formula  symmetry  system  theory  remark  result  lab value
MoW2ZrSe8  No. 25  -  PET-OMAD-S (machine-learned potential)  doubtful: it includes the strain energy of another functional's geometry  formation energy -0.73 eV per atom  -
CrKSeTe  No. 160  (11-20) face, t_film = 5.9 Å  r2SCAN  -  E_vac − EF 3.77 eV  -
Fe5Al3B2  P4/mbm  -  PBEsol+DMFT  -  maximum long-time d-shell magnetic moment in the paramagnetic phase 0.689 μB; max. d-shell μ_inst 1.764 μB  -
ZnNi4  No. 87  -  PBEsol  -  electronic density of states near the Fermi level (within about 0.2 eV) 1.279 states/eV per atom; spin polarization near the Fermi level -54.71 %; highest spin magnetic moment among all atomic sites 0.334 μB  -
zinc-blende InN  -  substitutional P on the In site (P_In), 1 out of 16  r2SCAN  doubtful  substitution energy 0.26 eV  -
AuNi3C  No. 221  substitutional Ga on the Au site (Ga_Au), 1 out of 8  MS-PBEl  doubtful: it includes the strain energy of another functional's geometry  substitution energy -1.44 eV  -
KNa2  P63/mmc  -  PET-OMAD-S (machine-learned potential)  -  V/N 46.7 Å³ per atom  volume 49.76 Å³/atom (diffraction)
Zr4InTe8  R-3m  neutral In-on-Te antisite (3-fold site), 26-atom cell  r2SCAN  -  electronic density of states near the Fermi level (within about 0.4 eV) 0.490 states/eV per atom  -
CuZr4Mg  No. 123  neutral vacancy on the Cu sublattice (V_Cu), 24-atom supercell, referenced to the pure elements  LDA  doubtful: it includes the strain energy of another functional's geometry  defect formation enthalpy ΔHf 1.18 eV  -
Sn2Zn3O7  No. 36  substitutional Mg on the Zn site (Mg_Zn) (site 2 of 2), 1 out of 12  optB88-vdW  doubtful: it includes the strain energy of another functional's geometry  substitution energy -2.81 eV  -
Cu6Pt5Pd3Co2  No. 1  -  PET-OMat-S (machine-learned potential)  -  Debye temperature (elastic) 268.9 K  -
AsSeCl  -  neutral As on the Se site (As_Se) in a sheet, simulation box of 36 atoms  HSE06  doubtful  electron affinity χ 5.65 eV  -
YLa5O9  No. 157  substitutional Sr on the La site (Sr_La) (7-fold site), 1 out of 10  r2SCAN  -  net spin magnetic moment per cell 1.004 μB; highest spin magnetic moment among all atomic sites 0.098 μB  -
SnAg3Ba  No. 107  (100) face, t_film = 9.9 Å  r2SCAN  -  nearest-neighbor distance averaged over all atoms 2.853 angstrom; film thickness t from the outermost nuclear positions 8.297 angstrom; separation of the closest pair of atoms 2.728 angstrom  -
PbMgBr4  No. 10  substitutional Sb on the Pb site (Sb_Pb), 1 out of 4  r²SCAN+rVV10  -  net spin magnetic moment per cell 1 μB; highest spin magnetic moment among all atomic sites 0.389 μB  -
Ag2SbS3  Imm2  (010) surface, 11.8 Å film  PBEsol  doubtful: the cells may differ in a second way, such as a distortion that only some of them made, so their differences needn't come from the stated change  surface energy 0.28 J m-2  -
BiKS2  No. 164  (10-10) face, t_film = 10.5 Å  PBEsol  -  electron affinity χ 3.48 eV  -
A15 V3Ge  Pm-3n  Be substituting for Ge, 1 in 8  TM  -  electronic density of states near the Fermi level (within about 0.4 eV) 1.286 states/eV per atom  -
GaInPAs  No. 25  (010) face, t_film = 14.2 Å  HISS  -  electron affinity χ 4.14 eV  -
AgPbI3  Cmc21  -  r²SCAN+D3(BJ)  -  electron effective mass 0.52 m_0  -
Na4RbI5  No. 12  -  N12  -  theoretical Eg (direct) 3.444 eV  -
WO3  P4/nmm  -  AM05  -  theoretical maximum bandgap in the neighbourhood of the Fermi energy 0.552 eV; theoretical HOMO-LUMO gap 0.552 eV  WO3 (P21/c): band gap 2.6 eV (n-type)
rock-salt LiI  -  (110) face, t_film = 6.3 Å  LDA  doubtful: it includes the strain energy of another functional's geometry  surface energy 0.33 J m-2  -
RhMnSrGe2  No. 119  (100) face, t_film = 8.2 Å  PBEsol  -  nearest-neighbor distance averaged over all atoms 2.563 angstrom; film thickness t from the outermost nuclear positions 6.501 angstrom; separation of the closest pair of atoms 2.403 angstrom  -